Within SevenNet-l3i5 (machine-learned potential), Ti5TaN6 (#12) (remark: without LO-TO splitting) is found to have a top optical phonon of 610 cm-1.
Barium-site calcium (14-fold site) in Ba3Ag2 (#148) (1/18 substitution) was studied in DFT-PBEsol, where its substitution energy equals -0.17 eV.
The (100) surface of Ti3MoC4 (I4/mmm) (4.3 Å film) was studied in DFT-HSE06, where its work function equals 3.57 eV.
Within DFT-HSE06, platinum-site magnesium in PtTe (#166) (dopant: Mg, 12.5%) is found to have a density of states within about 0.4 eV of the Fermi level of 0.405 states/eV per atom.
Within DFT-r2SCAN, Nb4IrPd3Si4 (#6) is found to have a lattice constant a of 6.449 Å, a lattice constant b of 3.773 Å and a lattice constant c of 7.393 Å.
Within SCAN, CaVF5 (#15) is found to have a largest spin moment on one atom of 1.825 μB.
The neutral carbon interstitial in NiCu11Sn4 (#25) (calculated in a cell of 32 atoms) was studied in DFT-r2SCAN, where its density of states within about 0.4 eV of the Fermi level equals 0.261 states/eV per atom.
Within PBEsol+U, TiTaO4(001) (#13) (5.0 Å thick film) (remark: doubtful: it includes the strain energy of another functional's geometry) is found to have a surface energy of 1.28 J/m2.
Titanium-site vanadium in Zr3Ti3GeSi2 (#157) (1/9 substitution) was studied in DFT-r2SCAN, where its density of states within about 0.4 eV of the Fermi level equals 0.625 states/eV per atom.
Within r2SCAN0, arsenic-site bismuth in In4PAsSb2 (#156) (1/4 substitution) is found to have a calculated widest gap near the Fermi level of 0.687 eV and a calculated gap between filled and empty levels of 0.687 eV.
Phosphorus-site antimony in SrRhPF (#129) (1/8 substitution) was studied in r2SCAN+SOC, where its density of states within about 0.4 eV of the Fermi level equals 0.398 states/eV per atom.
Within PBE0, Ga4TeSeS2 (#8) is found to have an onset of strong absorption (10 per μm) of 3.944 eV, a reflectance at 589 nm of 21.35 %, a refractive index at 589 nm of 2.718, an extinction coefficient at 589 nm of 0.000, a refractive index at 193 nm of 2.640 and an extinction coefficient at 193 nm of 2.424.
MgZnCdSe2Te (Cmc21) was studied in MACE-MPA-0 (machine-learned potential), where its bulk modulus equals 44 GPa.
Within DFT-r2SCAN, a thin film exposing the (100) face of Pd4AgSn (around 8 Å in thickness, indices relative to the ordered structure's axes) is found to have a density of states within about 0.2 eV of the Fermi level of 0.432 states/eV per atom.
Within DFT-HSE06, a thin film exposing the (100) face of BaPtAuBi2 (~10 Å thick, indexed on the ordered crystal's axes, outermost Bi replaced by As) is found to have a work function of 3.72 eV.
Within DFT-HSE06, magnesium-site cadmium in MgPt2Ga (#139) (1/8 substitution) is found to have a substitution energy of 1.47 eV.
Zinc-site platinum in ZnO (1/18 substitution) was studied in r2SCAN+rVV10, where its net spin moment of the cell equals 2 μB and its largest spin moment on one atom equals 1.042 μB.
Within HISS, the neutral indium vacancy (11-fold site) in MgNiIn5 (#123) (calculated in a cell of 28 atoms) is found to have a density of states within about 0.4 eV of the Fermi level of 0.348 states/eV per atom.
Within DFT-HSE06, lead-site indium in α-PbO (#129) (1/16 substitution) is found to have a calculated widest gap near the Fermi level of 1.299 eV, a calculated gap between filled and empty levels of 1.299 eV, a net spin moment of the cell of 1 μB and a largest spin moment on one atom of 0.277 μB. Measurements on undoped PbO (tetragonal alpha-PbO, P4/nmm) find a band gap of 1.9 eV (optical measurement).
Pd4Se (#114) was studied in PET-MAD-S 1.6 (machine-learned potential), where its volume equals 15.9 Å³/atom.
Within DFT-r2SCAN, tin-site bismuth in K2NiF4-type Ba2SnO4 (1/5 substitution) is found to have a calculated widest gap near the Fermi level of 1.899 eV and a calculated gap between filled and empty levels of 0.316 eV.
Silicon-site germanium (site 8 of 10) in SnSi5 (#1) (1/30 substitution) was studied in GW (G0W0@HSE06), where its calculated widest gap near the Fermi level equals 0.717 eV and its calculated gap between filled and empty levels equals 0.717 eV.
Within DFT-HSE06, Hf substituting for Ga (4-fold site) in Ca2Ga2O5 (Ima2) (1 in 8) is found to have a calculated widest gap near the Fermi level of 3.529 eV and a calculated gap between filled and empty levels of 0.000 eV.
Within DFT-r2SCAN, Ca4Se3 (#166) is found to have a lattice constant a of 4.159 Å, a lattice constant c of 40.82 Å, a density of 3.236 g/cm³, a mean distance to the nearest neighbour of 2.956 Å and a shortest distance between two atoms of 2.954 Å.